crystal & space group & system & functional & remark & result & experimental value \\
\hline
CdPb₅SeTe₅ & P3m1, #156 & - & r2SCAN & - & theoretical minimum direct band gap 1.067 eV & - \\
Sr₄Ag₄AsPBi₂ & P3m1, #156 & - & PBEsol & - & theoretical E_g 0.00 eV & - \\
IrCu & Pm-3m & - & revTPSS & - & net magnetization 0.41 μ_B/atom & - \\
Al₃In₂As₃Sb₂ & Imm2, #44 & +1.5% equibiaxial strain in (001), other strain components zero & PBEsol & doubtful: the gap is so narrow that the bands may be inverted & m_h* (harmonic average over directions) 0.077 m_e & - \\
Al₂Ir₂Fe₂NiTi & P4̄m2, #115 & - & SevenNet-l3i5 (machine-learned potential) & not the ground state & K_0 229 GPa & - \\
Al₃Sr₃Si₂SbO₁₄ & P321, #150 & (0001) biaxial strain, ε = +0.75% & RS-DDH & - & theoretical E_g 7.39 eV & - \\
Cu₃GeS₄ & Pmn2₁, #31 & lattice parameters set to Ag₃GeS₄ values & LDA & - & theoretical E_g 0.00 eV & - \\
gamma-TiAl & P4/mmm & - & r2SCAN & - & volume per atom 16.1 Å^3/atom & - \\
NiTiSc & P6̄2m, #189 & - & PBEsol & - & formation energy -0.33 eV/atom & - \\
AgAlSTe & I212121 & - & vdW-DF3-opt2 & - & theoretical E_g 0.97 eV & - \\
MnBa₂O₃ & P3̄m1, #164 & at a pressure of 16 GPa & r2SCAN & - & volume per atom 15.1 Å^3/atom & MnBa2O3 (Cc) at ambient pressure: volume = 17.88 Å³/atom (diffraction) \\
Ba₃GeBr₂ & Immm, #71 & - & PET-OMat-S (machine-learned potential) & - & lowest Γ-point phonon frequency excluding acoustic modes (imaginary reported as negative) 49.85 cm⁻¹ & - \\
Sn₃Mg₄GeAs₈ & P1, #1 & uniaxial strain ε = -1% along [001] & HSE06 & - & longest Ge–X distance (X = first-shell neighbor) 2.448 Å; mean strain normal to the load axis 0.300 % & - \\
In₂Co₂Ir₂FeMn & P4̄m2, #115 & P4̄m2 configuration, 67% heteroatomic pairs & PBEsol & - & net magnetization 1.16 μ_B/atom & - \\
In2SbAs & P-6m2 & - & PET-MAD-S 1.6 (machine-learned potential) & - & volume per atom 25.8 Å^3/atom & - \\
Ti₂ZrHfSi₈ & Pm, #6 & (100) biaxial strain, ε = +0.8% & r2SCAN & - & longest Zr–X distance (X = first-shell neighbor) 2.894 Å; lattice strain perpendicular to the (100) planes -0.465 % & - \\